1. NbOCl2Br (C2), neutral Nb vacancy, 30-atom cell: HSE06+D3(BJ) (remark: doubtful) calculated widest gap near the Fermi level 1.721 eV
2. fergusonite YNbO4 (C2/c), La_{Nb} center, 1/4 substitution: hybrid DFT (HSE06) calculated widest gap near the Fermi level 2.395 eV, calculated gap between filled and empty levels 2.349 eV, net spin moment of the cell 2 μB, largest spin moment on one atom 0.494 μB; vs lab value: YNbO4 (C2/c): optical gap 4.4 eV (at an unstated temperature, from Tauc plots of transmittance, on a single crystal)
3. Cd3S2Te (Cm), neutral V_{S} center (site 1 of 4), periodic cell with 36 atoms: DFT (r2SCAN) calculated widest gap near the Fermi level 1.415 eV, calculated gap between filled and empty levels 1.415 eV
4. Zn7S4Se3 (R3), Br_{Se} center, 1/6 substitution: r2SCAN+D3(BJ) calculated widest gap near the Fermi level 2.250 eV, calculated gap between filled and empty levels 0.000 eV
5. Pd2GeO6, N substituting for O (next to 2 Ge and 1 Pd) in a sheet, 1 in 30: HISS calculated widest gap near the Fermi level 4.107 eV, calculated gap between filled and empty levels 4.107 eV, net spin moment of the cell 1 μB, largest spin moment on one atom 0.743 μB
6. In2Ge2O7 (Fd-3m), Te substituting for Ge, 1 in 8: DFT (r2SCAN) calculated widest gap near the Fermi level 1.219 eV, calculated gap between filled and empty levels 1.219 eV; vs lab value: undoped In2Ge2O7 (C2/m): band gap 4.43 eV
7. Ta2O5 (Cmmm), Pd_{Ta} center, 1/8 substitution: WC calculated widest gap near the Fermi level 0.727 eV, calculated gap between filled and empty levels 0.000 eV; vs lab value: Ta2O5 (phase not stated): band gap 4.0 eV (n-type)
8. Ge6SSe3Te2 (P3m1), neutral S_{Se} center (site 2 of 3), periodic cell with 36 atoms: SCAN0 calculated widest gap near the Fermi level 1.413 eV, calculated gap between filled and empty levels 1.413 eV
9. AuCr4GaS8 (F-43m), neutral V_{Cr} center, periodic cell with 28 atoms: HSE12 (remark: not the ground state) calculated widest gap near the Fermi level 0.794 eV, calculated gap between filled and empty levels 0.794 eV, net spin moment of the cell 18 μB, largest spin moment on one atom 2.988 μB
10. Tl2Cr2PbO8 (R-3m), Co_{Cr} center, 1/4 substitution: hybrid DFT (HSE06) (remark: doubtful: the run may have ended in a false, metastable or unconverged electronic or spin state) calculated widest gap near the Fermi level 1.684 eV, net spin moment of the cell 0.500 μB, largest spin moment on one atom 0.106 μB
11. MgCdZn2Te4 (I-4), vanadium on the Zn site (site 1 of 2), 1/8 substitution: hybrid DFT (HSE06) (remark: doubtful) calculated widest gap near the Fermi level 1.435 eV
12. Al4P3As (Pmm2): hybrid DFT (HSE06) calculated widest gap near the Fermi level 2.013 eV, calculated gap between filled and empty levels 2.013 eV